DFT results

When TaAu2 [I4/mmm, tetragonal] (on the lattice of HfAu2) is calculated with DFT (r2SCAN), the in-plane ρ0 × λ (⊥ c) is 11.04 10⁻¹⁶ Ω m² and the c-axis resistivity–mean free path product is 11.82 10⁻¹⁶ Ω m².

We ran optB88-vdW on YSnN2 [R-3m] and found that its DOS within ~0.2 eV of EF is 0.740 states/eV per atom and its average Fermi velocity is 2.840 10⁵ m/s.

We ran DFT (PBEsol) on ZnSiAs2 [R3m] (at 1.5 GPa) and found that its DOS within ~0.2 eV of EF is 0.148 states/eV per atom.

When platinum [Fm-3m, cubic] (+2.25% biaxial strain in the (111) plane, other dimensions held) is calculated with GFN1-xTB (tight binding), the strain energy is 20.02 meV per atom and the average in-plane stress (tensile positive) is 7.309 GPa.

We ran DFT (PBEsol) on LiLu2O3H [Immm] (on the lattice of LiLa2O3H) (remark: without LO-TO splitting) and found that its highest Γ-point phonon frequency is 1405 cm^-1.

When luzonite-type InGa3N4 (-1% uniaxial strain along [110]) is calculated with DFT (r2SCAN), the V/N is 12 Å³ per atom.

When Cs2KH6N3 [Cm, monoclinic] is calculated with revTPSS (remark: doubtful), the orientationally averaged effective hole mass (harmonic average) is 3.663 m_0.

We ran DFT-LDA on Hf3SeS4Te [P1] and found that its calculated VBM–CBM gap is 0.5 eV.

When Cu4TiTe4 [I-42m, tetragonal] (+0.75% uniaxial strain along [110]) is calculated with PET-MAD-S 1.6 (machine-learned potential), the V/N is 24 Å³ per atom.

We ran hybrid DFT (HSE06) on B5P3Sb2 [R3m, rhombohedral] and found that its electron effective mass m* is 0.33 m_0.

When ScAlN2 [R-3m, rhombohedral] is calculated with r2SCANh, the calculated minimum direct energy gap is 3.766 eV.

We ran r2SCAN+SOC on Pb3HgS2Se2 [R3m, rhombohedral] and found that its orientationally averaged effective hole mass (harmonic average) is 0.469 m_0.

We ran DFT (PBEsol) on Ge3SeTe2 [P3m1, trigonal] and found that its calculated minimum direct energy gap is 0.449 eV.

We ran HSE03 on CsAuClF2 [C2/m, monoclinic] and found that its calculated VBM–CBM gap is 2.5 eV.

When Ba3SrGa4Si4 [P-6m2] is calculated with PET-OMAD-S (machine-learned potential), the V/N is 25 Å³ per atom.

When CuCd2GaS4 [I-4] (on the lattice of CuHg2GaS4) is calculated with HISS, the calculated VBM–CBM gap is 2.4 eV.

We ran PET-OMat-S (machine-learned potential) on MgTl2Cl4 [C2/m] and found that its bulk modulus K is 13 GPa.

When Zr2InAl [P4/mmm] (-1% biaxial strain in the (100) plane) is calculated with DFT (PBEsol), the DOS within ~0.2 eV of EF is 0.689 states/eV per atom, the average Fermi velocity is 3.972 10⁵ m/s, the strain energy is 2.245 meV per atom and the average in-plane stress (tensile positive) is -1.919 GPa.

We ran optB88-vdW on wolframite InTaO4 [P2/c] and found that its calculated minimum direct energy gap is 3.886 eV.

We ran PET-OMAD-S+D3(BJ) (machine-learned potential) on InSbSe [Pm, monoclinic] and found that its V/N is 30 Å³ per atom.

When Al4P3As [R3m, rhombohedral] (at 4 GPa) is calculated with GFN1-xTB (tight binding), the V/N is 20 Å³ per atom.

When BaLaRuO4 [I4mm, tetragonal] is calculated with DFT (r2SCAN) (remark: without LO-TO splitting), the highest Γ-point phonon frequency is 611 cm^-1.

When CdMg3SeTe3 [Amm2, orthorhombic] is calculated with HSE03, the calculated VBM–CBM gap is 2.0 eV.

We ran TM on MgPb2Sn2Se5 [Imm2, orthorhombic] and found that its formation energy from the elements is -0.6 eV per atom.

When hafnon (hafnium(IV) silicate) (+3% biaxial strain in the (001) plane) is calculated with DFT (PBEsol), the static dielectric constant is 13. In experiments on unstrained HfSiO4 (I41/amd), the static permittivity is 9.71 (powder, LCR meter at 1 MHz).

We ran hybrid DFT (HSE06) on MoRu3 [Pmm2, orthorhombic] (remark: doubtful: it includes the strain energy of another functional's geometry) and found that its formation energy from the elements is 0.0 eV per atom.

When CaSb2O6 [C2/m] is calculated with r2SCAN+D3(BJ)-ATM, the calculated VBM–CBM gap is 2.6 eV. Experiment gives CaSb2O6 (P-31m) a band gap of 5.0 eV (powder, optical).

We ran r2SCAN+SOC on La5TiIn2N2 [I4/mmm, tetragonal] (remark: doubtful: the average over energy may be far from the value at the Fermi level itself, and can even change the other way) and found that its DOS within ~0.2 eV of EF is 0.576 states/eV per atom.

When Ga5Al3TeSe7 [P3m1, trigonal] (-2.25% biaxial strain in the (0001) plane) is calculated with rVV10, the calculated VBM–CBM gap is 0.3 eV.

We ran DFT (PBEsol) on BaCaAuP [F-43m] and found that its bulk modulus K is 50 GPa.

When molybdenum mononitride [P63/mmc, hexagonal] (+1% uniaxial strain along [0001], other dimensions held) is calculated with r2SCAN+D3(BJ), the DOS within ~0.2 eV of EF is 0.351 states/eV per atom, the strain energy is 2.371 meV per atom and the stress along the uniaxial loading direction (positive for tension) is 7.633 GPa.

We ran LAK on silver selenogallate [P-4m2, tetragonal] and found that its formation energy from the elements is -0.6 eV per atom. In the lab, AgGaSe2 (I-42d) shows a formation enthalpy of -239.4 kJ/mol, or -0.6203 eV/atom (298 K, EMF).